Simulation summary

According to PET-OMat-S+D3(BJ) (machine-learned potential), the potassium sodium strontium chloride KNaSr2Cl6 [No. 146] has a volume of 30.7 Å³ per atom.
According to PET-OMAD-S (machine-learned potential), Ba3Be3As2PH3 [R3] (+0.8% biaxial strain in the (10-10) plane) has a volume of 17.7 Å³ per atom.
According to DFT (r2SCAN), SmSb2O4Cl [No. 123] has a volume of 16.1 Å³ per atom.
According to SOGGA11, In4GaN5 [I-4] (+1.2% biaxial strain in the (001) plane) has a volume of 14.9 Å³ per atom.
At the DFT (LDA) level, MnFe4Al3 [P4/mmm] (+2% uniaxial strain along [001]) (remark: doubtful) shows a volume of 10.9 Å³ per atom.
When CdGeP2 (I-42d) is measured, the volume is 22.15 Å³/atom (diffraction). At the hybrid DFT (HSE06) level, chalcopyrite CdGeP2 shows a volume of 22.5 Å³ per atom.
Experiment gives unstrained Zr3Au (Pm-3n) a volume of 20.64 Å³/atom (diffraction). According to DFT (PBEsol), A15 Zr3Au [No. 223] (-1.5% isotropic strain within the (111) plane) has a volume of 19.9 Å³ per atom.
As measured, C4Cl6Ge2O4Ru (P21/c) at ambient pressure has a volume of 22.58 Å³/atom (diffraction). At the optB88-vdW level, C4Cl6Ge2O4Ru [No. 14] (external pressure of 3 GPa) shows a volume of 18.6 Å³ per atom.